Task: estimate the GGA-PBE result for double perovskite Ba2FeMoO6 [Fm-3m] (at 4.5 GPa).
Answer: atomic volume 13.0 Å3/atom
Experimentally, Ba2FeMoO6 (Fm-3m) at ambient pressure has a volume of 13.13 Å³/atom (diffraction).

Q: What does PET-OMAD-S (machine-learned potential) give for tetragonal lead titanium niobium oxide (Pb₂TiNbO₆) [P4/mmm] (at 10 GPa)?
A: The atomic volume is 12.0 Å3/atom.

Q: What does PBE+D3(BJ) give for hexagonal Sb₂Te [P-3m1] (-1% biaxial strain in the (0001) plane)?
A: The atomic volume is 30.4 Å3/atom.

Q: What does GGA-PBE give for δ-AuSn [P63/mmc] (at 1 GPa)?
A: The atomic volume is 23.8 Å3/atom.
Experiment gives AuSn (P63/mmc) at ambient pressure a volume of 22.35 Å³/atom (diffraction).